First-principles data

We ran r2SCAN+rVV10 on CuGeP2 (P-4m2) and found that its magnetic moment is 0.00 μB/atom.
When Tl3AsO4 (P6_3) is calculated with r2SCAN with spin-orbit coupling, the bandgap computed using r2SCAN with SOC is 2.80 eV.
We ran r2SCAN+rVV10 on Ga2GeI2 (I-4m2) and found that its volume per atom is 31.4 Å³/atom.
We ran r2SCAN, with a core hole on Li4Zn2(CN2)2C (I-4m2) (element: C) and found that its average C 1s binding energy (core-hole method) is 285.33 eV and its span of 1s XPS binding energies over all carbon sites is 4.68 eV.
We ran DFT (r2SCAN) on Rb2BiH (Pnma) and found that its formation energy is -0.35 eV atom⁻¹.
We ran hybrid DFT (HSE06) on AuScCl4 (C2/c) and found that its computed E_gap is 3.03 eV.
We ran r2SCAN, averaged at 300 K on TlIn2Cl3 (Cmcm) and found that its average effective mass of holes is 0.47 m_e.
We ran DFT (PBEsol) on Ni3CdInS2 (R-3m) and found that its phonon-limited resistivity along the most conductive direction at 300 K is 19.24 uOhm cm, its resistivity anisotropy ρ_max/ρ_min is 1.57, its resistivity due to phonon scattering at 77 K, calculated with Ziman's formula is 3.41 uOhm cm, its temperature coefficient of the phonon-limited resistivity at 300 K is 0.37 % per K, its Drude relaxation time at 300 K is 18.9 fs and its DFT-PBEsol intraband plasma frequency is 3.44 eV.
We ran r2SCAN+rVV10 on Pb2GeCl6 (P2_12_12_1) and found that its mass per unit volume is 5.03 g cm⁻³ and its crystal binding energy relative to isolated atoms is 3.28 eV atom⁻¹.
We ran hybrid DFT (HSE06) on ordered Zr0.5Ti0.5O2 (Pnc2) and found that its computed E_gap is 4.81 eV. Experimentally, Zr0.5Ti0.5O2 (alloy, Pbcn) has a band gap of 3.65 eV (diffuse reflectance at room temperature).
We ran r2SCAN+rVV10 on ZnTe (F-43m) and found that its maximum eigenvalue of the hole effective-mass tensor is 0.49 m_e, its splitting between the top two valence bands at the VBM is 0.00 eV, its minimum CB to CB+1 separation ΔE_min around the CBM is 2.78 eV and its minimum VB1–VB2 splitting over states near the VBM is 0.00 eV. Experimentally, ZnTe (F-43m) has a hole mass of 0.6 m_e (300 K).
When Pd6AlSe2 (I4mm) is calculated with r2SCAN, for the best-conducting or the mean polarisation (remark: above a zero of ε1 at 0.72 eV that is too damped to count), the Epl of the lowest plasmon mode (best-conducting or average polarization) is 15.40 eV.
When PtSiS (P2_13) is calculated with DFT (r2SCAN), the mass per unit volume is 8.65 g cm⁻³, the signed distance to the hull of all other phases (positive above) is 36 meV atom⁻¹ and the crystal binding energy relative to isolated atoms is 5.23 eV atom⁻¹.
We ran phonons alone in PBEsol, at 300 K on ScCoAl5 (P4/mmm) and found that its electron MFP at 300 K is 15.1 nm.
We ran r2SCAN+rVV10 on K2SnH2S3 (Cm) and found that its volume per atom is 22.8 Å³/atom.
We ran DFT (r2SCAN) on WFeSn (F-43m) and found that its mass per unit volume is 11.93 g cm⁻³, its signed distance to the hull of all other phases (positive above) is 326 meV atom⁻¹ and its crystal binding energy relative to isolated atoms is 4.97 eV atom⁻¹.
We ran DFT (r2SCAN) on Ti2Fe3Sn (P-3m1) and found that its magnetic moment is 0.75 μB/atom.
We ran r2SCAN+rVV10 on RaRu2Sb2 (I4/mmm) and found that its formation energy is -0.46 eV atom⁻¹.
When SnIrSe (P21/c) (temperature: 300) is calculated with self-consistent phonons (a learned potential corrected by r2SCAN, on DFT's structure as the potential relaxed it when warm), the lowest static phonon frequency in the supercell at 300 K (SCPH, r2SCAN-corrected potential) is 46 1/cm, the lowest cell-doubling ω_static (SCPH, 300 K, r2SCAN-corrected MLP) is 53 1/cm, the static frequency of the lowest-lying zone-centre optic mode at 300 K by SCPH with an interatomic potential corrected to the r2SCAN level is 79 1/cm, the SCPH anharmonicity parameter σ at T = 300 K with an interatomic potential corrected to the r2SCAN level is 0.16, the volume at 300 K from SCPH with an r2SCAN-corrected machine-learned potential is 20.52 Å³/atom and the vibrational free energy F_vib at T = 300 K (SCPH, r²SCAN-corrected ML potential) is -22.3 meV atom⁻¹.
We ran r2SCAN+rVV10 on K2TlBi2 (Pnma) and found that its magnetic moment is 0.00 μB/atom.
When Cu3PS4 (I-42m) is calculated with DFT (r2SCAN), the volume per atom is 17.2 Å³/atom. Experiment gives Cu3PS4 (Pmn21) a volume of 17.52 Å³/atom (diffraction).
We ran r2SCAN+rVV10 on cubic double perovskite Cs2AgInBr6 and found that its magnetic moment is 0.00 μB/atom.
When SrAu5 (P6/mmm) is calculated with DFT (r2SCAN), the formation energy is -0.48 eV atom⁻¹.
When Li2AgBr3 (P-3m1) is calculated with PBEsol, Reuss's bound at 300 K, the PBEsol Reuss bulk modulus KR at 300 K is 28 GPa.